Computed values

At the r2SCAN meta-GGA level, ordered ScIn0.5Ga0.5O3 in R3 shows a CBM effective mass of 0.44 m₀. According to AM05, the (11-20) face of CoCu in R-3m (4.9 Å film) has a density of states within about 0.2 eV of the Fermi energy of 1.030 states/eV per atom, a spin polarization near the Fermi level of -62.93 % and a maximum spin magnetic moment on a single atom of 1.836 μB. At the PBE+D3(BJ)-ATM level, the (10-10) face of PtTe2 in P-3m1 (14.0 Å film) shows a theoretical band-gap energy of 0.0 eV. Measurements on PtTe2 (1T monolayer, P-3m1) find a band gap of 0.51 eV (monolayer, film, scanning tunneling spectroscopy). At the GGA-PBE level, a sheet of HfIN shows an electron affinity (EA) of 4.1 eV. According to GGA-PBEsol, the (111) face of cuprite-type Ag2O (10.9 Å film) has a surface energy per unit area of 0.6 J/m^2. According to GGA-PBEsol, a neutral hydrogen interstitial (H_{i}) in ordered Sn0.25Ge0.125Si0.625 in Pmm2 (32-atom cell, from the pure elements) has an energy of formation of 1.2 eV. According to B3LYP, Al3AsIn3P3Sb2 in P31m has a theoretical band-gap energy of 0.8 eV. According to SevenNet-l3i5 (machine-learned potential), Al3CuNiPt in P4mm has a V/N of 13 Å³/atom. At the r2SCAN meta-GGA level, a substitutional antimony impurity at the silicon site (Sb_{Si}) (site 5 of 6) in CGe2Si3 in P3m1 (16.7% Sb) (remark: doubtful) shows a cell parameter along the c axis of 18.36 Å. At the r²SCAN+D3(BJ)-ATM level, a neutral monovacancy (V_{Se}) in trigonal Se in P3221 (27-atom cell, from the pure elements) (remark: doubtful: it relaxed to a cell whose proportions differ from the given one's by over 8%) shows an energy of formation of 1.4 eV. According to PET-OMAD-S (machine-learned potential), the (11-20) face of ordered Sn0.25Si0.75 in P3m1 (8.1 Å film, hydrogen-capped) has a surface energy referenced to the bulk and molecular H2 of 0.119 J/m^2. At the PET-MAD-S 1.6 (machine-learned potential) level, Hf5N6Zr in P-62m shows a stiffness matrix element C44 of 155.8 GPa, a νH of 0.177, a polycrystalline longitudinal elastic wave velocity vl of 5.951 km s⁻¹, a S-wave velocity of the polycrystalline material of 3.729 km s⁻¹ and a Debye temperature from elastic constants of 540.1 K. At the HSE06 hybrid DFT level, Bi substituting for S in W2SSe3 in P3m1 (1 in 4) (remark: doubtful: the moment doesn't fit the electron count, so bands are partly filled on this k-mesh) shows a theoretical widest DOS gap near the Fermi level EF of 0.991 eV, a theoretical HOMO-LUMO energy gap ΔEHL of 0.000 eV, a M_tot per cell of 0.514 μB and a maximum spin magnetic moment on a single atom of 0.108 μB. According to r²SCAN+D3(BJ), MgO4Sn3 in Pmm2 has an E_form of -1.7 eV/atom. At the r2SCAN meta-GGA level, Br9Cs3P2 in P-3m1 (remark: doubtful) shows a CBM effective mass of 0.39 m₀. At the LDA (VWN) level, the (10-11) face of rhombohedral Bi (7.6 Å film) (remark: doubtful: it includes the strain energy of another functional's geometry) shows a surface energy per unit area of 0.5 J/m^2. Experiment gives Bi (phase not stated) a mean surface energy of 0.55 J/m² (523 K). According to PBE+D3(BJ), the (100) face of Au2Ca2Pb in P4/mbm (7.8 Å film) has a vacuum work function of 3.2 eV. According to GGA-PBE, a substitutional sulfur impurity at the phosphorus site (S_{P}) in ordered SnAs0.75P0.25 in Pm-3m (1 in 4) has a lattice constant a of 5.768 Å, an avg. dopant–NN distance (6 neighbors) of 2.954 Å and a change in average atomic volume of 0.563 %. At the GGA-PBEsol level, the (0001) surface of hexagonal diamond Sn in P63/mmc (18.9 Å film, hydrogen-capped) shows a theoretical band-gap energy of 0.0 eV. Experimentally, bulk Sn (α, Fd-3m) has a band gap of 0.0 eV (300 K). According to PET-OMAD-S (machine-learned potential), ordered CsCdCl1.5Br1.5 in P-6m2 has a V/N of 32 Å³/atom. According to optB88-vdW, a substitutional arsenic impurity at the sulfur site (As_{S}) (next to 3 Zr) in ordered Hf0.5Zr0.5S2 in P-3m1 (1 in 16) (remark: doubtful) has a M_tot per cell of 0.310 μB and a maximum spin magnetic moment on a single atom of 0.130 μB. According to r2SCAN meta-GGA, the (101) face of InTe in I4/mcm (10.8 Å film) (remark: doubtful: it includes the strain energy of another functional's geometry) has a surface energy per unit area of 0.4 J/m^2. At the r²SCAN+rVV10 level, a neutral missing oxygen atom (V_{O}) (site 3 of 4) in ordered Sn0.25Ge0.25Si0.5O2 in C2 (24-atom cell, from the pure elements) shows an energy of formation of 3.8 eV. According to GGA-PBE, a neutral hydrogen interstitial (H_{i}) in AlLi2O4V in P2/m (32-atom cell, from the pure elements) has an energy of formation of 1.6 eV.